Zr$_6$AgP$_2$ (#189)
functional: PET-OMat-S (machine-learned potential)
formation energy per atom: -0.62 eV per atom

D022 VPd3 (I4/mmm)
functional: MACE-MPA-0 (machine-learned potential)
remark: without LO-TO splitting
highest Γ-point phonon frequency: 191 cm⁻¹

TaPtAl (Imma)
functional: r²SCAN+rVV10
cell volume per atom: 15.4 Å3/atom

Ir$_2$CuZn$_4$ (#65)
functional: SevenNet-l3i5 (machine-learned potential)
Voigt–Reuss–Hill shear modulus: 54.82 GPa
Young's modulus (Voigt–Reuss–Hill average): 147.8 GPa
Poisson's ratio from the Hill-averaged bulk and shear moduli: 0.348
isotropic aggregate V$_P$: 4.588 km s⁻¹
speed of sound (shear waves, polycrystal): 2.217 km s⁻¹
Θ$_D$ (elastic): 300.2 K

Cd$_2$HgZn$_3$Se$_6$ (#156)
functional: PET-OMat-S (machine-learned potential)
Voigt–Reuss–Hill shear modulus: 19.66 GPa
Young's modulus (Voigt–Reuss–Hill average): 51.87 GPa
C11: 72.93 GPa
C12: 36.41 GPa
C13: 30.05 GPa
C33: 92.37 GPa

NaHg2GaTe4 (I-42m), on the lattice of AgHg2GaTe4
functional: DFT (r2SCAN)
nearest-neighbor distance averaged over all atoms: 2.692 angstrom
mean distance between the sodium site and the 4 closest atoms: 2.906 angstrom

TiPSe (#71)
functional: DFT (r2SCAN)
formation energy per atom: -1.06 eV per atom

Ti$_2$Ge$_2$O$_7$ (#12)
functional: PBEsol+SOC
density of states N(E) averaged over approximately E$_F$ ± 0.4 eV: 0.419 states/eV per atom
max. atomic spin moment m$_s$: 0.225 μ_B
largest absolute orbital contribution to an atom's magnetic moment: 0.003 μ_B

TiV$_2$Si$_6$ (#21)
functional: DFT (r2SCAN)
cell volume per atom: 13.0 Å3/atom

MgBeSbH (#156)
functional: hybrid DFT (HSE06)
formation energy per atom: -0.09 eV per atom

Ga3AlAs2Sb2 (R3m), -2% uniaxial strain along [1-100]
functional: DFT-PBEsol
remark: without LO-TO splitting
highest Γ-point phonon frequency: 357 cm⁻¹

Heusler NbRu$_2$Al, +1.5% equibiaxial strain in (001), other strain components zero
functional: DFT-PBEsol
density of states N(E) averaged over approximately E$_F$ ± 0.2 eV: 0.076 states/eV per atom
strain energy per atom: 11.38 meV per atom
direction-averaged in-plane stress σ$_{ip}$ (positive for tension): 8.200 GPa

LaMgZn$_2$Al$_2$ (#164)
functional: hybrid DFT (HSE06)
theoretical bandgap: 0.00 eV

gallium monosulfide (#58)
functional: DFT (LDA)
cell volume per atom: 19.1 Å3/atom
lab value: GaS (P63/mmc): volume = 21.57 Å³/atom (diffraction)

MoZn3 (Pmm2)
functional: DFT (r2SCAN)
cell volume per atom: 14.5 Å3/atom

Al$_2$In$_2$PAsSb$_2$ (#42), +2% strain along the [100] axis, no transverse cell relaxation
functional: hybrid DFT (HSE06)
remark: without LO-TO splitting
highest Γ-point phonon frequency: 349 cm⁻¹

Sr$_2$PdGe (#38), in the Ba$_2$PdGe lattice
functional: DFT (r2SCAN)
nearest-neighbor distance averaged over all atoms: 2.885 angstrom
mean distance between the strontium site and the 13 closest atoms: 3.762 angstrom

NiAuCu$_2$Sn$_8$ (#139)
functional: N12
formation energy per atom: -0.12 eV per atom

HgZn3TeSe3 (Pm)
functional: PET-MAD-S 1.6 (machine-learned potential)
lowest optical phonon frequency at Γ (imaginary shown as negative): 29.45 cm⁻¹

GeSi$_5$ (#156)
functional: DFT-PBEsol
formation energy per atom: 0.01 eV per atom

Bi$_3$AsSe$_6$ (#160), (0001) biaxial strain, ε = +1%
functional: rVV10
cell volume per atom: 28.7 Å3/atom

IrRhCu2 (P4mm)
functional: DFT-PBEsol
bulk elastic modulus: 232 GPa

Rh$_2$Ni$_2$AsP (#99)
functional: DFT-PBEsol
remark: without LO-TO splitting
highest Γ-point phonon frequency: 443 cm⁻¹

BeZnSe2 (Cm)
functional: DFT-PBEsol
mean electronic dielectric constant ε$_∞$: 6.719
mean long-wavelength refractive index: 2.592